DFT results

At the PBE level, tetragonal Ba2ZrTiO6 [#99] (-3.6% isotropic strain within the (001) plane) shows a CBM effective mass of 0.72 m_e.

At the LDA level, monoclinic W4S3Se5 [#8] (-0.75% isotropic strain within the (100) plane) (remark: doubtful) shows a CBM effective mass of 0.46 m_e.

According to r2SCAN, ZrPN3 [Amm2] has a CBM effective mass of 0.59 m_e.

At the AM05 level, GaAl2B3N6 [P3m1] (+3% shear strain between [11-20] and [1-100]) shows a CBM effective mass of 0.57 m_e.

At the PBEsol level, orthorhombic Sc2AlInN4 [#69] shows a CBM effective mass of 0.46 m_e.

According to GFN1-xTB (tight binding), Ge5Si [Imm2] (+1% biaxial strain in the (001) plane) (remark: doubtful: the gap is so narrow that the bands may be inverted) has a CBM effective mass of 0.32 m_e.

According to PBEsol, trigonal HfZrTiO6 [#156] has a CBM effective mass of 1.70 m_e.

According to revTPSS, Na3BN2 [P21/c] (+1.6% biaxial strain in the (100) plane) has a CBM effective mass of 0.44 m_e.

At the LDA (VWN) level, trigonal ZrPtS4 [#156] (remark: doubtful: the gap is so narrow that the bands may be inverted) shows a CBM effective mass of 0.56 m_e.

According to PBE, rhombohedral CaBi2SnO6 [#148] (+0.75% isotropic strain within the (0001) plane) (remark: doubtful) has a CBM effective mass of 0.60 m_e.

At the rSCAN level, monoclinic Al6PAs5 [#6] (-3% isotropic strain within the (001) plane) shows a CBM effective mass of 0.30 m_e.

According to r2SCAN+SOC, cubic BaCaTi2O6 [#225] (+0.75% isotropic strain within the (111) plane) (remark: doubtful: the result may have an error that comes from the set-up or the analysis) has a CBM effective mass of 0.63 m_e.

At the optB88-vdW level, monoclinic InAl2BN4 [#8] shows a CBM effective mass of 0.33 m_e.

According to rev-vdW-DF2, alpha-lead monoxide ((001) biaxial strain, ε∥ = +2.25%, ε⊥ = 0) has a CBM effective mass of 0.34 m_e.

At the r2SCAN+D3(BJ) level, orthorhombic Al5NP3As [#44] shows a CBM effective mass of 0.35 m_e.

According to r2SCAN, monoclinic Mg2ScGa3O8 [#8] has a CBM effective mass of 0.32 m_e.

At the PBEsol level, BaPbZrSnO6 [Pmm2] shows a CBM effective mass of 0.45 m_e.

At the r2SCAN+rVV10 level, hexagonal MoSeTe [#187] shows a CBM effective mass of 0.69 m_e.

According to LDA, ilmenite-type zinc metastannate [#148] (+3% isotropic strain within the (0001) plane) has a CBM effective mass of 0.15 m_e.

At the r2SCAN level, orthorhombic GeSiO3 [#38] shows a CBM effective mass of 0.57 m_e.

At the PBEsol+D3 level, Ga2AlN3 [Imm2] (+2% uniaxial strain along [010]) shows a CBM effective mass of 0.21 m_e.

According to PBEsol, tetragonal Pb2HfZrO6 [#107] (-2% isotropic strain within the (110) plane) has a CBM effective mass of 0.30 m_e.

According to PBEsol, tetragonal Ba4HfZrTi2O12 [#139] (-0.5% isotropic strain within the (001) plane) has a CBM effective mass of 0.60 m_e.

At the PBE level, cubic BaCaYAsO6 [#216] (remark: doubtful) shows a CBM effective mass of 0.42 m_e.

At the r2SCAN level, PbFCl-type zirconium oxysulfide (-3.6% isotropic strain within the (110) plane) shows a CBM effective mass of 0.40 m_e.

According to WC, tetragonal SrCaS2 [#123] (remark: doubtful) has a CBM effective mass of 0.42 m_e.

According to PBEsol, LuScSi2O7 [C2] has a CBM effective mass of 1.98 m_e.

According to mBJ, wurtzite indium(III) phosphide (-3% isotropic strain within the (11-20) plane) has a CBM effective mass of 0.23 m_e. When InP (P63mc) is measured, the electron mass is 0.078 m_e (nanostructure, along c, magneto-photoluminescence up to 29 T).

According to PBEsol, low cristobalite (silicon dioxide) has a CBM effective mass of 0.53 m_e. In the lab, SiO2 (amorphous) shows an electron mass of 0.5 m_e (film, tunnelling effective mass, thermally grown thin oxide, Fowler-Nordheim tunnelling).

According to PBE+D4, rhombohedral Ga5AlAs6 [#146] has a CBM effective mass of 0.03 m_e.

According to PBE, monoclinic SnGe3Se4 [#6] has a CBM effective mass of 0.22 m_e.

At the PBEsol level, triclinic Hf2ZrSnO8 [#1] ([001] axis strained uniaxially by +1.6%) shows a CBM effective mass of 1.36 m_e.